PET-MAD-S 1.6 (machine-learned potential) gives PdAuSn2 (P-3m1) a volume of 21.4 Å³ per atom.
MACE-MPA-0 (machine-learned potential) gives InGa$_3$Al$_2$N$_6$ (P3m1, No. 156) a bulk modulus of 158 GPa.
PET-OMat-S (machine-learned potential) predicts that a neutral C interstitial in W3Mn3C (Fd-3m) (28-atom cell, from the pure elements) has a formation energy of 1.46 eV.
r²SCAN gives a (10$\bar{1}$0) slab of PdNi$_2$ (P$\bar{3}$m1, No. 164) (film 9.1 angstroms in thickness) a work function of 4.70 eV.
MACE-MPA-0 (machine-learned potential) gives Zn$_2$Te$_3$O$_8$ (C2/c, No. 15) a formation energy of -1.36 eV per atom. Experimentally, Zn2Te3O8 (C2/c) has a formation enthalpy of -1722 kJ/mol (powder, 298.15 K, acid-solution calorimetry in 5 N HCl).
r²SCAN+rVV10 predicts that Y4Ni3PtSb4 (P-43m) has a formation energy of -1.08 eV per atom.
SCAN predicts that a thin film exposing the (001) face of lead selenide (approximately 9 Å thick, with Sn on the outermost Pb sites) has an ionization potential of 4.32 eV.
SevenNet-l3i5 (machine-learned potential) predicts that ordered Sn$_{0.25}$Si$_{0.75}$ (Pmma, No. 51) has a formation energy of 0.11 eV per atom.
r²SCAN gives ordered K$_{0.5}$Na$_{0.5}$SbO$_3$ (R3, No. 146) a volume of 14.4 Å³ per atom.
BLYP gives Cs$_2$HI (P4/mbm, No. 127) a bulk modulus of 10 GPa.
r²SCAN+rVV10 gives Ca$_2$NbTiO$_6$ (P4/mmm, No. 123) a calculated band gap of 0.00 eV.
PBE+D3(BJ) predicts that a free-standing 2D crystal of In$_2$AlGa$_3$Se$_4$S$_2$ (remark: doubtful) has an electron affinity of 3.92 eV.
GGA-PBE predicts that a (11$\bar{2}$0) slab of CuGaSSe (P3m1, No. 156) (film 5.9 angstroms in thickness) has a surface energy of 0.17 J/m².
LDA gives Se (C2) (remark: doubtful: it relaxed to a cell whose proportions differ from the given one's by over 8%) a volume of 23.1 Å³ per atom. Experimentally, Se (P21/c) has a volume of 28.47 Å³/atom (173 K, diffraction).
GGA-PBE predicts that a free-standing 2D crystal of W$_3$S$_4$Se$_2$ (remark: doubtful) has an ionization potential of 5.76 eV.
r²SCAN predicts that the (11-20) surface of IrPtAu2 (P-6m2) (4.1 Å film) has a work function of 4.98 eV.
HSE06@PBE predicts that a (010) slab of HfSnO$_4$ (P2$_1$/m, No. 11) (film 5.2 angstroms in thickness) has a calculated smallest direct gap of 3.600 eV.
GGA-PBE predicts that a (0001) slab of Ti$_3$S$_4$ (P6$_3$/m, No. 176) (film 8.4 angstroms in thickness) has a work function of 4.46 eV.
PET-OMat-S+D3(BJ) (machine-learned potential) predicts that orthorhombic calcium stannate has a volume of 12.6 Å³ per atom. In experiments on it, the volume is 12.42 Å³/atom (diffraction).
PBE+D3(BJ) predicts that a sheet of In2SeS (Cm) (1 layer) has a formation energy of -0.48 eV per atom.
GGA-PBE gives a thin film exposing the (001) face of tin antimonide (slab thickness of about 9 Å) a calculated band gap of 0.00 eV.
r²SCAN gives La9Pd5Pt (P1) a mean distance from Pd to its 9 nearest neighbours of 3.154 Å.
SCAN predicts that Zr substituting for Na (next to 4 Al, 4 Ge, 4 Na and 1 Si) in Na2Al2SiGe (P4mm) (1 in 8) has a density of states within about 0.4 eV of the Fermi level of 0.293 states/eV per atom.
RPBE+D3 predicts that Ge$_2$SiP$_3$ (Cm, No. 8) has a hole mass (harmonic mean over directions) of 0.270 m_e.
WC predicts that ScInGaAlO6 (R3) has a mean electron effective mass of 0.34 electron masses.
MACE-MPA-0 (machine-learned potential) predicts that a (100) slab of WTiSi$_2$ (Imm2, No. 44) (film 9.3 angstroms in thickness) has a surface energy of 2.13 J/m².
GGA-PBEsol predicts that the (0001) surface of hcp Ag (P63/mmc) (18.8 Å film) has a work function of 4.63 eV. Measurements on Ag (Fm-3m) find a work function of 4.74 eV.
GGA-PBEsol predicts that the (100) surface of CaMnSi (P4/nmm) (3.9 Å film) has a work function of 2.78 eV.
GGA-PBE predicts that a (111) slab of NiAg$_3$ (Pm$\bar{3}$m, No. 221) (film 6.9 angstroms in thickness) has a surface energy of 0.88 J/m².
r²SCAN predicts that Mo2WO9 (Cmmm) has a bulk modulus of 182 GPa.
r²SCAN gives a neutral Pd vacancy (VPd) (site 2 of 2) in PdNiGe (Pmn2$_1$, No. 31) (vs. pure elements, 24 atoms/cell) (remark: doubtful: it includes the strain energy of another functional's geometry) a formation energy of 0.72 eV.
PET-OMAD-S (machine-learned potential) gives Hg2SeS (P-4m2) an energy of mixing from HgS and HgSe in the F-43m structure of 4.548 meV/atom.